defect chalcopyrite HgIn2Te4 (I-4): theory against experiment

Volume: calculated: revTPSS 35.57 Å³/atom; PBE0 36.11 Å³/atom; DFT (PBEsol) 34.39 Å³/atom; DFT (LDA) 33.14 Å³/atom; BLYP 41.08 Å³/atom; DFT (r2SCAN) 36.26 Å³/atom; MACE-MPA-0+D3(BJ) (machine-learned potential) 34.81 Å³/atom; hybrid DFT (HSE06) 36.2 Å³/atom; r2SCAN+D3 35.29 Å³/atom; DFT (PBE) 37.22 Å³/atom; rev-vdW-DF2 35.55 Å³/atom; SevenNet-0+D3(BJ) (machine-learned potential) 34.55 Å³/atom; rVV10 36.79 Å³/atom; vdW-DF-cx 34.63 Å³/atom | lab: 33.81 Å³/atom (diffraction)
Density: calculated: DFT (PBEsol) 6.476 g/cm³; DFT (PBE) 5.99 g/cm³; DFT (r2SCAN) 6.15 g/cm³; r2SCAN+rVV10 6.35 g/cm³; HSEsol 6.48 g/cm³; hybrid DFT (HSE06) 6.16 g/cm³ | lab: 6.3 g/cm³ (defect chalcopyrite (uncertain)); 6.34 g/cm³ (tetragonal, chalcopyrite type, directly measured); 6.595 g/cm³ (tetragonal, chalcopyrite type, calculated from lattice parameters)
Band gap: calculated: revTPSS 0.70 eV; r2SCAN with spin-orbit coupling, on the r2SCAN+rVV10 structure 0.73 eV; PBE0 1.90 eV; r2SCAN+D4 0.99 eV; DFT (PBE) 0.53 eV; RPBE 0.61 eV; revPBE 0.59 eV; DFT (PBEsol) 0.47 eV; HSE06@PBE 1.16 eV; DFT (r2SCAN) 0.97 eV; mTASK, on the r2SCAN+rVV10 structure 1.66 eV; hybrid DFT (HSE06) 1.30 eV; GW (G0W0 from r2SCAN) 1.45 eV; G0W0 from PBE, on the r2SCAN+rVV10 structure 1.23 eV | lab: 0.86 eV (defect chalcopyrite, 298 K, structure assignment uncertain)
Electron mobility at 300 K: calculated: AMSET without the carriers' screening of phonons (r2SCAN's bands fitted to HSE06's, with spin-orbit coupling) 532 cm²/(V s) | lab: 200 cm²/(V s) (defect chalcopyrite, 298 K, structure assignment uncertain)
Lattice constant c: calculated: B3LYP 12.85 Å; MS2 12.48 Å; DFT (PBE) 12.69 Å; DFT (PBEsol) 12.4 Å; hybrid DFT (HSE06) 12.53 Å; revPBE 12.86 Å; r2SCANh 12.54 Å; r2SCAN+D4 12.5 Å; vdW-DF2 13.08 Å; AM05 12.51 Å; DFT (r2SCAN) 12.57 Å; DFT (LDA) 12.26 Å; PBE0 12.54 Å; revTPSS 12.5 Å | lab: 12.37 Å (defect chalcopyrite, 298 K, structure assignment uncertain)
Lattice constant a: calculated: DFT (LDA) 6.152 Å; r2SCAN+rVV10 6.284 Å; hybrid DFT (HSE06) 6.353 Å; SCAN 6.301 Å; r2SCAN+D4 6.311 Å; r2SCAN0 6.326 Å; DFT (r2SCAN) 6.356 Å; LAK 6.495 Å; PBE0 6.35 Å; HSEsol 6.244 Å; revPBE+D3 6.204 Å; DFT (PBE) 6.408 Å; revTPSS 6.312 Å; DFT (PBEsol) 6.232 Å | lab: 6.186 Å (defect chalcopyrite, 298 K, structure assignment uncertain); 6.206 Å (tetragonal, chalcopyrite type); 6.21 Å (tetragonal, chalcopyrite type)